Calculated properties

[HSE06 hybrid DFT] Ga2AlAsTe3 (Cm): bulk modulus calculated with the HSE06 hybrid functional = 39 GPa, shear modulus (HSE06) = 25 GPa, HSE06 Young's modulus = 63 GPa
[r2SCAN+rVV10] VCu₃Te₂Se₂ (Cmm2, No. 35), (110) slab (remark: may be polar): surface energy σ = 0.69 J m⁻²
[r2SCAN meta-GGA] Hf₁₁N₁₂ (P1̄, No. 2), dilute F dopant: heat of solution of fluorine on the nitrogen sublattice = -1.76 eV, ΔH_sol(F on N site) at saturation = 2.95 eV, F_N defect relaxation volume ΔV_rel = 3.0 Å³
[r2SCAN meta-GGA] PrGeSi (Imma): volume = 22.3 Å³/atom
[r2SCAN+rVV10] Zn₂TeS (I4̄2d, No. 122), (001) slab: surface energy σ = 0.67 J m⁻²
[the study of adsorption in HSE06 (starting from r2SCAN's structures)] Nb4O5 (P42/nmc), (201) surface: energy of hydrogen adsorption with the Heyd–Scuseria–Ernzerhof (HSE06) functional = -0.945 eV
[r2SCAN+rVV10] BiNdO₂Cl₂ (P4/nmm, No. 129): volume = 18.4 Å³/atom
[PBE0] Ca23ZnTi4O32 (Cmmm): calculated energy gap = 5.88 eV
[r2SCAN meta-GGA] Ga₃Cu₂Th (P6/mmm, No. 191): G-modulus = 53 GPa, modulus of elasticity = 138 GPa
[r2SCAN meta-GGA] IrBi₁₇Y₆O₃₆ (P1, No. 1): volume = 17.2 Å³/atom
[r2SCAN meta-GGA] D019 Fe3Sn (P63/mmc), (21-30) surface: work function φ = 4.27 eV
[r2SCAN meta-GGA] NiSnP (Pbca): ΔH_f = -0.28 eV/atom
[r2SCAN meta-GGA] GaNiHf₄ (P4/mcc, No. 124), (332) slab: work function φ = 4.08 eV
[HSE06 hybrid DFT] hollandite-type Mn₄AgO₈: ΔH_f = -1.49 eV/atom
[r2SCAN meta-GGA] CaAu2 (Imma): volume = 22.4 Å³/atom [experiment: volume 21.88 Å³/atom (diffraction)]
[r2SCAN+rVV10] In₄CdP₄Se (R3m, No. 160), (112̄3) slab (remark: may be polar): surface energy σ = 0.92 J m⁻²
[r2SCAN meta-GGA] Hf₃BN₂ (Cmcm, No. 63), rich: N: surface energy of the easiest face's energetically favored termination at the upper limit of the N chemical potential = 1.44 J m⁻², N-rich-limit work function ϕ of the energetically favoured termination of the easiest-to-form face = 1.83 eV
[r2SCAN meta-GGA] GaInCu₂S₄ (I4̄2m, No. 121), (102) slab: r²SCAN adsorption energy E_ads of molecularly adsorbed CH₄ = -0.13 eV
[r2SCAN+rVV10] scheelite-type yttrium arsenate, (001) slab: surface energy σ = 1.12 J m⁻²
[r2SCAN+rVV10] TlSbTe2 (R-3m): net magnetization = 0.00 μB per atom
[r2SCAN+rVV10] MgLa₂GeO₆ (R3̄, No. 148), (011̄5) slab: surface energy σ = 1.68 J m⁻²
[r2SCAN+rVV10] Cu₂RhTi (I4/mmm, No. 139): bulk modulus K = 195 GPa
[r2SCAN meta-GGA] brownmillerite barium indate, (110) slab: surface energy σ = 0.99 J m⁻²
[r2SCAN+U] Mg₃Mn₅O₁₆B₄ (P1, No. 1): ΔH_f = -2.54 eV/atom